Simulation summary

## Th [Fm-3m]
r²SCAN+SOC results
volume: 32.3 Å³ per atom
lab value: volume 32.86 Å³/atom (diffraction)

## Sn3Cd3Ni2Ag2 [Pm]
MACE-MPA-0 (machine-learned potential) results
volume: 20.6 Å³ per atom

## ordered Cd0.25Mg0.75S0.5Se0.5 [Cmm2]
PBEsol results
volume: 24.8 Å³ per atom

## ordered Sn1.5Si0.5GeC [P3m1]
PET-OMat-S (machine-learned potential) results
volume: 20.6 Å³ per atom

## ordered ScAuSn0.25Ge0.75 [P-43m]
PET-OMat-S (machine-learned potential) results
volume: 21.3 Å³ per atom

## SnZnCu2Se2S2 [P1]
rev-vdW-DF2 results
volume: 22.2 Å³ per atom

## thortveitite-type In2Ge2O7 [C2/m]
MACE-MPA-0 (machine-learned potential) results
volume: 13.5 Å³ per atom
lab value: volume 12.73 Å³/atom (300 K, diffraction)

## ordered Mg0.2Cd0.2Zn0.6S [R3m]
PBEsol results
volume: 20.9 Å³ per atom

## CaMgZn2Sn2Se8 [C2]
PBEsol results
volume: 27.8 Å³ per atom

## ordered Sn0.5Ge0.5Se [Cm]
r²SCAN results
volume: 25.9 Å³ per atom

## ordered GaSb0.25P0.75 [P-43m]
PBE results
volume: 23.3 Å³ per atom

## hcp Al
PBEsol results
volume: 16.3 Å³ per atom
lab value: Al (Fm-3m): volume 16.60 Å³/atom (diffraction)

## Al6Ag [R-3]
PBEsol results
volume: 16.3 Å³ per atom

## ordered Si1.5Ge0.5C [C2]
SevenNet-0 (machine-learned potential) results
volume: 13.3 Å³ per atom

## Cu2Al3 [P-3m1]
PBEsol results
volume: 14.4 Å³ per atom

## PbSn3O4 [I4mm]
LDA results
volume: 17.0 Å³ per atom